{"formula": "Ta₂CrFeRu₂", "sg": "No. 12", "case": "+4.5% uniaxial strain parallel to [100]", "xc": "LDA (VWN)", "theoretical band gap [eV]": 0.00}
{"formula": "Ta₃Ru", "sg": "No. 123", "case": "+1.5% isotropic strain within the (001) plane", "xc": "HSE06", "theoretical band gap [eV]": 0.00}
{"formula": "Ba₂PdNiSb₂", "sg": "No. 187", "case": "(0001)-plane biaxial strain: +2.4%, cell clamped out of plane", "xc": "r²SCAN", "theoretical band gap [eV]": 0.00}
{"formula": "YO₂", "sg": "No. 136", "xc": "r²SCAN", "theoretical band gap [eV]": 0.00}
{"formula": "alpha-cristobalite GeO₂", "sg": "No. 92", "case": "under +1.2% shear between [100] and [001]", "xc": "MGGAC", "theoretical band gap [eV]": 4.78, "lab value": "unstrained GeO2 (rutile, P42/mnm): band gap 4.68 eV (10 K, optical absorption)"}
{"formula": "Y4SiPTeSe", "sg": "Imma", "case": "C2/m order with 100% unlike pairs", "xc": "HSE06", "theoretical band gap [eV]": 0.00}
{"formula": "SrMg₂Ti₂O₇", "sg": "No. 8", "case": "Cm-type order, 50% pairs of dissimilar atoms", "xc": "LDA", "theoretical band gap [eV]": 0.93}
{"formula": "RuPdNi₂B₂", "sg": "No. 42", "case": "(010)-plane biaxial strain: -2.4%, cell clamped out of plane", "xc": "PBEsol", "theoretical band gap [eV]": 0.00}
{"formula": "C6H8Cl2N2Ni", "sg": "P2/c", "case": "at 1.5 GPa", "xc": "HSE06", "theoretical band gap [eV]": 3.63}
{"formula": "NaCaTiBiO₆", "sg": "No. 216", "xc": "DD-r²SCANH", "theoretical band gap [eV]": 3.21}
{"formula": "ordered Si₀.₅Ge₀.₅", "sg": "No. 186", "xc": "r²SCANh", "theoretical band gap [eV]": 1.16, "lab value": "Si0.5Ge0.5 (alloy, amorphous): optical gap 1.45 eV (film, hydrogenated a-Si,Ge:H, about 50 at.% Ge, glow discharge, Tauc plot)"}
{"formula": "HfN", "sg": "P63/mmc", "xc": "HISS", "theoretical band gap [eV]": 0.00, "lab value": "HfN (Fm-3m): band gap 0 eV (a metal, no gap)"}